First-principles data

When CsSnF3 [Cc] is calculated with r2SCAN+rVV10, the calculated least direct gap is 4.08 eV.
In the lab, BiTeI (P3m1) shows a formation enthalpy of -82.58 kJ/mol (298 K, EMF data of Aliev and Babanly 2008). When orthorhombic BiTeI (bismuth telluroiodide) [No. 62] is calculated with r2SCAN+rVV10, the formation energy is -0.3 eV per atom.
When hexagonal Hg₃Th [No. 194] is calculated with PBEsol, the net magnetic moment is 0.0 μB per atom.
When tetragonal Na₂Pt [No. 140] is calculated with PBEsol, harmonic, the lowest optical phonon at Γ (negative if imaginary) by PBEsol is 9 cm⁻¹, the highest phonon at Γ without the LO shift by PBEsol is 206 cm⁻¹, the lowest phonon among the waves that double the cell (negative if imaginary) by PBEsol is -23 cm⁻¹, the most imaginary phonon (negative, or 0 if there is none) by PBEsol is -23 cm⁻¹ and the top of the phonon spectrum by PBEsol is 218 cm⁻¹.
When cubic IrSbSr [No. 198] is calculated with r2SCAN, the net magnetic moment is 0.0 μB per atom.
We ran HSE06 on tetragonal GeMg₆N₂Se [No. 123] and found that its calculated least direct gap is 0.55 eV, its density is 3.57 g/cm³ and its energy above competing phases is 25 meV/atom.
We ran HSE06 on chalcopyrite magnesium germanium arsenide and found that its calculated least direct gap is 1.57 eV.
We ran r2SCAN on NaAl(SO4)2 [P1] (no spin) and found that its calculated band gap is 6.6 eV.
When cubic CdLuPd₂ [No. 225] is calculated with r2SCAN, the mean absorption of a small sphere in water from 700 to 1350 nm is 2.6 μm² per μm³ and the mean absorption of a small sphere in water from 400 to 700 nm is 36.7 μm² per μm³.
When monoclinic CuI₃ [No. 8] is calculated with r2SCAN+rVV10, the depth of the polar well is 25.1 meV per atom and the barrier to reversing the polarisation is 25.1 meV per atom.
When cubic Cl₆CrCs₂Li [No. 225] is calculated with LDA, the depth of absorption at 30.4 nm by TDDFT is 144.8 nm, the depth of absorption at 58.4 nm by TDDFT is 8.9 nm, the reflectance at 30.4 nm by TDDFT is 0.40 %, the reflectance at 58.4 nm by TDDFT is 14.6 % and the depth of absorption at 30.4 nm over that at 58.4 nm is 16.3.
When Y2BiAs [R-3m] is calculated with r2SCAN+rVV10, the density is 6.95 g/cm³, the energy above competing phases is 29 meV/atom, the cohesive energy is 5.03 eV/atom and the states at Fermi level is 0.13 per eV per atom.
When monoclinic S₃SnTl₂ [No. 12] is calculated with HSE06 with spin-orbit coupling, the excess of the least direct gap over the band gap by HSE06 with spin-orbit coupling is 0.28 eV and the narrowing of HSE06's band gap by spin-orbit coupling is 0.24 eV.
When palmierite-type barium orthovanadate is calculated with r2SCAN, the hole mass in the heaviest direction is 5.66 mₑ, the holes' distance to the next band at their edge is 0.00 eV, the electrons' least distance to the next band, among the states near their edge is 0.19 eV and the holes' least distance to the next band, among the states near their edge is 0.00 eV.
We ran r2SCAN on tetragonal B₂CLuPd₂ [No. 139] and found that its formation energy is -0.5 eV per atom.
We ran phonons alone in r2SCAN, at 300 K on cubic H₃NaPt [No. 221] and found that its mean free path of electrons at 300 K in r2SCAN is 108.4 nm.